First-principles data

According to r2SCAN+rVV10, Cd4ZnBe3S8 [C2] has an incompressibility of 76 GPa.
At the HSE06 hybrid DFT level, Y$_2$TeO$_6$ [P4$_2$/mnm] shows a ΔE$_f$ of -2.57 eV per atom.
At the r2SCAN+D4 level, monoclinic As2Se3 [P21/c] shows a ΔE$_f$ of -0.14 eV per atom. Experimentally, it has a formation enthalpy of -86.11 kJ/mol (powder, 298.15 K, fluorine combustion calorimetry).
According to r2SCAN meta-GGA, GeSiO$_4$ [C2] has a ΔE$_f$ of -2.38 eV per atom.
At the r2SCAN+rVV10 level, VTc2Sb [Fm-3m] shows an incompressibility of 252 GPa.
According to r2SCAN meta-GGA, the (10-10) surface of Ba$_7$I$_2$F$_{12}$ [P-6] has a surface energy of 0.38 J/m².
At the r2SCAN meta-GGA level, Tl$_4$Ru$_4$O$_{13}$ [F-43m] shows a volumetric mass density of 8.86 g/cm3, a decomposition energy ΔE$_d$ (compound minus competing phases) of 3 meV per atom, a cohesive energy of 4.41 eV per atom and a DOS at E$_F$ of 0.37 per eV per atom.
At the r2SCAN meta-GGA level, Zr$_9$C$_6$As$_4$ [R-3m] shows a ΔE$_f$ of -0.99 eV per atom.
According to RPBE, the (001) surface of MoPt$_2$ [P2/m] has a H adsorption energy (RPBE) of -0.05 eV, a RPBE adsorption energy of OH of 1.12 eV and a RPBE adsorption energy of H relative to that of OH of -1.17 eV.
At the r2SCAN+rVV10 level, HfSeS [F-43m] shows a volumetric mass density of 6.65 g/cm3, a decomposition energy ΔE$_d$ (compound minus competing phases) of 14 meV per atom and a cohesive energy of 5.82 eV per atom.
According to r2SCAN meta-GGA, V$_6$CoSi [Pm-3] has an incompressibility of 205 GPa.
According to r2SCAN meta-GGA, the (012) surface of CoPtP [Pnma] (spin polarization neglected) has a surface energy of 1.58 J/m².
At the r2SCAN+rVV10 level, LaAuI$_2$ [C2/m] shows an atomic volume of 32.8 Å3/atom.
At the r2SCAN+rVV10 level, the (100) surface of Ba3SnSi3Se [Pnma] (remark: perhaps lowered by a distortion) shows a surface energy of 0.63 J/m².
At the r2SCAN meta-GGA level, Cu$_4$Si [P2$_1$3] shows a ΔE$_f$ of -0.08 eV per atom.
According to HSE06 with spin-orbit coupling, Rb$_2$PdS [Cmcm] has a difference between the direct and fundamental band gaps (HSE06+SOC) of 0.00 eV and a HSE06 band gap reduction due to spin-orbit coupling of 0.01 eV.
At the r2SCAN+rVV10 level, Sn$_3$GeS$_8$ [P2/m] shows a volumetric mass density of 4.25 g/cm3, a decomposition energy ΔE$_d$ (compound minus competing phases) of 42 meV per atom and a cohesive energy of 3.70 eV per atom.
At the Boltzmann equation in PET-MAD, on a structure that the potential relaxed and DFT didn't level, stannite CZGeSe (temperature: 300) shows an isotropic average of the lattice thermal conductivity κ$_l$ at room temperature from MLP-based BTE calculations of 6.19 W m⁻¹ K⁻¹, a κ$_{ph}$ at room temperature along the most thermally conductive direction, from the BTE using a machine learning potential (MLP) of 6.38 W m⁻¹ K⁻¹, a smallest principal value of the MLIP-based BTE lattice thermal conductivity tensor at room temperature of 5.79 W m⁻¹ K⁻¹, a ratio of maximum to minimum directional lattice thermal conductivity at room temperature from the Boltzmann transport equation with a machine learning interatomic potential of 1.10, a κ$_L$,avg (300 K, isotopically pure, BTE, MLIP) of 6.27 W m⁻¹ K⁻¹ and an average phonon linewidth-to-frequency ratio at room temperature from the Boltzmann transport equation with a machine-learned interatomic potential of 2.56 %. Measurements on Cu2ZnGeSe4 (phase not stated) find a thermal conductivity of 3.21 W/(m K) (300 K).
According to r2SCAN+rVV10, Rh$_3$In$_3$Bi$_4$ [Im-3m] has an atomic volume of 22.8 Å3/atom.
According to r2SCAN meta-GGA, Th$_3$Pt$_3$Sb$_4$ [I-43d] has a magnetization M of 0.00 Bohr magnetons per atom.
According to r2SCAN meta-GGA, SiB2O5 [P212121] has a volumetric mass density of 3.10 g/cm3, a decomposition energy ΔE$_d$ (compound minus competing phases) of 81 meV per atom and a cohesive energy of 6.55 eV per atom.
At the r2SCAN meta-GGA level, the (221) surface of La2GdHfO5N [Cmc21] (remark: may be polar) shows a surface energy of 1.20 J/m².
According to HSE06 hybrid DFT, dilanthanum trisulfide [Pnma] has a theoretical bandgap of 1.53 eV. Experiment gives La2S3 (phase not stated) a band gap of 2.8 eV.
According to a learned potential, on slabs that it relaxed and DFT didn't, Tm6RuTe2 [P-62m] (face: (0 0 1)) has a Wulff-averaged surface energy from slabs optimized by a machine learning interatomic potential without DFT relaxation of 0.94 J/m², an area fraction of the dominant facet family in the Wulff shape (MLIP-relaxed slabs, no DFT relaxation) of 63 %, a Wulff shape flatness (MLIP-relaxed slabs, no DFT relaxation) of 1, an elongation of the Wulff polyhedron based on surface slabs relaxed by a machine-learned force field instead of DFT of 1.51, a sphericity Ψ of the Wulff construction from slabs optimized with a machine-learned interatomic potential and not with DFT of 0.91 and an area fraction of {001} facets in the Wulff shape (MLIP-relaxed slabs, no DFT relaxation) of 3 %.
At the r2SCAN meta-GGA level, Ti5Ga3 [P63/mcm] shows an incompressibility of 126 GPa.
According to r2SCAN+U, Co3(BO3)2 [Pnnm] (remark: the magnetic order is undecided) has a largest atomic magnetic moment of 2.63 μ_B, a μ_0M_s of 0.33 T and an energy of the lowest non-ferromagnetic order relative to the ferromagnetic state of -8 meV per magnetic atom.
At the r2SCAN meta-GGA level, Li2ScGe2 [I4/mmm] shows a shear modulus of elasticity of 37 GPa and a modulus of elasticity of 91 GPa.
At the r2SCAN+rVV10 level, NaScZr$_2$S$_6$ [P-31m] shows a magnetization M of 0.00 Bohr magnetons per atom.
At the r2SCAN+rVV10 level, gallium monosulfide [R-3m] shows a volumetric mass density of 3.91 g/cm3, a decomposition energy ΔE$_d$ (compound minus competing phases) of 6 meV per atom and a cohesive energy of 3.82 eV per atom. As measured, GaS (hexagonal (lamellar), P63/mmc) has a density of 3.86 g/cm³.
According to r2SCAN+rVV10, W$_3$Te$_2$Se$_4$ [Cm] has a theoretical E$_g$^dir of 1.30 eV.
According to r2SCAN meta-GGA, Re$_3$Co [P6$_3$/mmc] has a ΔE$_f$ of -0.01 eV per atom.
At the HSE06 hybrid DFT level, TlRhO$_2$(OH)$_2$ [C2/c] shows a theoretical E$_g$^dir of 2.59 eV.